Simulation summary

| crystal | space group | case | functional | remark | result | experiment |
|---|---|---|---|---|---|---|
| Li<sub>4</sub>Co<sub>3</sub>OF<sub>8</sub> | Cm | neutral fluorine vacancy (VF) (site 6 of 8), vs. pure elements, 48 atoms/cell | PBEsol | - | formation energy 4.2 eV | - |
| Si<sub>2</sub>CGe (100) surface | Pmn2<sub>1</sub> | 8.1 Å slab | PBE | - | ionization energy 5.0 eV | - |
| zinc-blende AlP (110) surface | - | 5.8 Å slab | PBE | - | electron affinity 5.1 eV | - |
| In2GaAs3 | Imm2 | - | PBEsol | - | formation energy -0.2 eV/atom | - |
| YAg<sub>2</sub> | I4/mmm | lanthanum-on-yttrium substitution (LaY), 1 out of 9 | LDA | - | lattice constant a 3.649 Å; lattice constant c 9.049 Å; mean distance from the doped site to its 10 nearest neighbours 3.048 Å; change in volume per atom 1.540 % | - |
| ordered Sn<sub>0.5</sub>Ge<sub>0.125</sub>Si<sub>0.375</sub> | Pmm2 | - | SevenNet-l3i5+D3(BJ) (machine-learned potential) | - | bulk modulus 62 GPa | - |
| sulvanite-type Cu<sub>3</sub>TaS<sub>4</sub> | P-43m | - | HSE06 | - | calculated band gap 3.0 eV | optical gap = 2.7 eV (at an unstated temperature, by optical absorption) |
| Nb<sub>6</sub>CN<sub>2</sub> | P312 | - | PET-MAD-S 1.6 (machine-learned potential) | - | transverse speed of sound in a polycrystal 3.188 km/s; elastic Debye temperature 444.8 K | - |
| NbWIr<sub>2</sub>O<sub>8</sub> | Cmmm | neutral iridium vacancy (VIr), simulation box of 24 atoms | PBEsol | doubtful | density of states within about 0.4 eV of the Fermi level 0.369 states/eV per atom | - |
| ordered NbAs<sub>0.5</sub>P<sub>0.5</sub> (100) surface | Imm2 | 6.8 Å slab | PBE | - | surface energy 2.3 J/m2 | - |
| CrGeTe<sub>2</sub> (001) surface | Pnnm | 4.0 Å slab | PET-OMat-S (machine-learned potential) | - | surface energy 0.2 J/m2 | - |
| 3R-WS<sub>2</sub> | - | freestanding sheet, 2 ML | r²SCAN+D3(BJ) | - | mean distance to the nearest neighbour 2.405 Å; height between the outermost atoms 9.346 Å; mean spacing of the layers 6.224 Å | - |
| ordered Ba<sub>0.5</sub>Sr<sub>0.5</sub>Cd | Fm-3m | - | LDA | - | volume 32 Å³/atom | - |
| Ge<sub>2</sub>Sb<sub>2</sub>Te<sub>5</sub> | Cm | - | r²SCAN | doubtful: the gap is so narrow that the bands may be crossed or inverted | calculated band gap 0.1 eV | Ge2Sb2Te5 (alloy, P-3m1): optical gap = 0.57 eV (optical measurement) |
| ScBi<sub>2</sub>FeO<sub>6</sub> | R3 | - | PBE | not the ground state | largest spin moment on one atom 3.950 μB | - |
| TiSiO<sub>4</sub> (110) surface | I4<sub>1</sub>md | 4.4 Å slab | RPBE | doubtful: it includes the strain energy of another functional's geometry | surface energy 0.2 J/m2 | - |